Simulation summary

r²SCAN run on K3LaBr6 in C2/m finished: enthalpy of formation = -2.2 eV atom⁻¹
r²SCAN run on ordered Cs0.5Rb1.5TlInTe2 in #6 finished: direction-averaged hole mass mh (harmonic mean) = 0.886 m0, highest phonon frequency at q = 0 for the cell used in the calculation = 126.3 cm-1, mixing enthalpy with respect to Pm Cs2TlInTe2 and Pm Rb2TlInTe2 = 1.142 meV/atom
PBEsol+D3(BJ) run on potassium fluoride (KF) in #225, (111) plane strained biaxially by -1.6% finished: volume per atom = 18 Å³ per atom [experiment: unstrained KF (Fm-3m): volume = 19.11 Å³/atom (diffraction)]
PBEsol run on MnHgSeTe in Cm finished: arithmetic mean of the Voigt and Reuss shear moduli = 11.64 GPa, modulus of elasticity (Hill average) = 32.12 GPa, max. atomic spin moment ms = 4.189 μB, Poisson's ratio (Voigt–Reuss–Hill average) = 0.379, longitudinal sound velocity vl (polycrystalline) = 2.990 km/s, aggregate shear-wave velocity VS = 1.320 km/s
r²SCAN+D3(BJ)-ATM run on Ti2SnSe6 in #148 finished: volume per atom = 24 Å³ per atom
Hartree-Fock run on γ-Ge3N4 in Fd-3m, +1% uniaxial strain along [001] (remark: without LO-TO splitting) finished: highest Γ-point phonon frequency = 975 cm-1 [experiment: unstrained Ge3N4 (Fd-3m): highest zone-centre phonon = 856 cm⁻¹ (powder, Raman spectroscopy)]
r²SCAN run on BaSr3Mg2Sb4 in Cm finished: lowest optical phonon frequency at Γ (imaginary shown as negative) = 55.69 cm-1, relative permittivity εr (electronic contribution, averaged over directions) = 8.357, zero-frequency electronic refractive index (directional average) = 2.891
MACE-MPA-0 (machine-learned potential) run on Cu3Ta in #187 finished: lowest optical phonon frequency at Γ (imaginary shown as negative) = 50.10 cm-1